Computed values

1. GaAlPSb (Pm): r2SCAN density 4.227 g/cc, avg. NN distance rNN 2.470 Å
2. KTaO3 (Pm-3m): PBE density 6.822 g/cc, avg. NN distance rNN 2.180 Å, a 4.026 Å, mean K-site bond distance (CN = 8) 2.847 Å; vs expt.: density = 7.012 g/cm³ (cubic perovskite), a = 3.984 Å (X-ray powder diffraction)
3. orthorhombic CNNb2 (Pmmm, #47), ordered variant in P4/mmm: PBEsol density 8.184 g/cc, avg. NN distance rNN 2.205 Å
4. tetragonal LaOSbZn (P4/nmm, #129): LDA density 7.066 g/cc, avg. NN distance rNN 2.526 Å, a 4.154 Å, lattice parameter c 9.316 Å, mean La-site bond distance (CN = 4) 2.372 Å; vs expt.: a = 4.226, c = 9.538 Å (powder, 293 K, X-ray diffraction)
5. orthorhombic Mg2Pb2SeTe3 (Pmmm, #47): r2SCAN density 6.466 g/cc, avg. NN distance rNN 3.047 Å, a 4.353 Å, length of lattice vector b 6.257 Å, lattice parameter c 8.720 Å, mean Mg-site bond distance (CN = 6) 3.097 Å
6. orthorhombic O8Ta3W (Cmmm, #65): r2SCAN density 10.19 g/cc, avg. NN distance rNN 1.997 Å, a 7.021 Å, length of lattice vector b 7.040 Å, lattice parameter c 5.638 Å, mean Ta-site bond distance (CN = 6) 2.052 Å
7. AuInCl4 (R-3m): PBE+D3(BJ) density 5.141 g/cc, avg. NN distance rNN 2.692 Å, a 4.033 Å, lattice parameter c 62.42 Å, mean Cl-site bond distance (CN = 3) 2.694 Å
8. cubic AuBiHg2 (F-43m, #216): PBE density 13.60 g/cc, avg. NN distance rNN 3.175 Å, a 7.333 Å, mean Hg-site bond distance (CN = 8) 3.175 Å
9. trigonal Ga2N3Y (P3m1, #156): PBE density 5.375 g/cc, avg. NN distance rNN 2.012 Å, a 3.409 Å, lattice parameter c 16.60 Å, mean Y-site bond distance (CN = 4) 2.198 Å
10. orthorhombic BiNbO4 (Cmmm, #65): r2SCAN density 7.161 g/cc, avg. NN distance rNN 2.040 Å, a 7.180 Å, length of lattice vector b 7.290 Å, lattice parameter c 3.242 Å, mean Nb-site bond distance (CN = 6) 2.017 Å; vs expt.: BiNbO4 (phase not stated): density = 7.297 g/cm³ (from XRD lattice parameters)
11. orthorhombic ordered Zr0.5Ti0.5Se2 (Pmmn, #59): r2SCAN density 4.719 g/cc, avg. NN distance rNN 2.548 Å, a 3.697 Å, length of lattice vector b 5.229 Å, lattice parameter c 16.57 Å, mean Se-site bond distance (CN = 2) 2.579 Å
12. tetragonal HfS8TiZr2 (I-42m, #121): PBE density 4.486 g/cc, avg. NN distance rNN 2.449 Å, a 6.190 Å, lattice parameter c 12.86 Å, mean distance between the S site and its first-shell neighbors 2.509 Å
13. tetragonal O2SrTeZr (P4/mmm, #123): PBEsol density 5.391 g/cc, avg. NN distance rNN 2.453 Å, a 4.248 Å, lattice parameter c 5.777 Å, mean Te-site bond distance (CN = 2) 2.889 Å
14. monoclinic B2CoMn (P21/m, #11): PBEsol density 7.207 g/cc, avg. NN distance rNN 1.951 Å, a 3.970 Å, length of lattice vector b 3.005 Å, lattice parameter c 5.234 Å, β (conventional cell) 90.66 °
15. rhombohedral HgO2Pt (R-3m, #166): PBE density 11.47 g/cc, avg. NN distance rNN 2.022 Å, a 3.306 Å, mean Hg-site bond distance (CN = 6) 2.340 Å
16. orthorhombic MoP (Cmcm, #63): r2SCAN density 7.509 g/cc, avg. NN distance rNN 2.394 Å, a 3.150 Å, length of lattice vector b 8.485 Å, lattice parameter c 4.201 Å, mean P-site bond distance (CN = 2) 2.411 Å; vs expt.: MoP (hexagonal, P-6m2): density = 7.34 g/cm³ (298 K)
17. hexagonal Cu5Ni (P-6m2, #187): PBEsol density 9.332 g/cc, avg. NN distance rNN 2.494 Å, a 2.499 Å, lattice parameter c 12.38 Å, mean Ni-site bond distance (CN = 12) 2.494 Å
18. zinc-blende AlP (F-43m, #216), biaxial ε∥ = +2.4%, (110) plane: PBE density 2.222 g/cc, avg. NN distance rNN 2.401 Å, shortest Al nearest-neighbour distance 2.401 Å, longest Al bond length in the first coordination shell 2.429 Å, strain along the (110) plane normal -1.318 %; vs expt.: unstrained AlP (F-43m): density = 2.38 g/cm³ (298 K)
19. Rb (Im-3m): PBE density 1.565 g/cc, avg. NN distance rNN 4.902 Å, a 5.661 Å, mean Rb-site bond distance (CN = 8) 4.902 Å; vs expt.: density = 1.53 g/cm³ (at STP), a = 5.62 Å (bcc)
20. Sn3GeSe8 (P2/m): PBE+D3(BJ) density 5.949 g/cc, avg. NN distance rNN 2.668 Å
21. YScGa2N4 (P2/m): LDA density 6.325 g/cc, avg. NN distance rNN 2.170 Å, a 5.292 Å, length of lattice vector b 3.170 Å, lattice parameter c 5.492 Å, β (conventional cell) 110.2 °
22. trigonal Ag6Al5GaO12 (P-31m, #162): PBEsol density 6.499 g/cc, avg. NN distance rNN 1.965 Å, a 5.022 Å, lattice parameter c 12.21 Å, mean Ga-site bond distance (CN = 6) 1.987 Å
23. cubic O3PbZr (Pm-3m, #221): PBE density 7.892 g/cc, avg. NN distance rNN 2.262 Å, a 4.177 Å, shortest interatomic distance involving Pb 2.954 Å; vs expt.: density = 7.9826 g/cm³ (cubic perovskite, 520 K, X-ray density from lattice constant), a = 4.16 Å (cubic perovskite, paraelectric, 523 K)
24. Hg2SSe (P3m1): PBEsol density 7.803 g/cc, avg. NN distance rNN 2.579 Å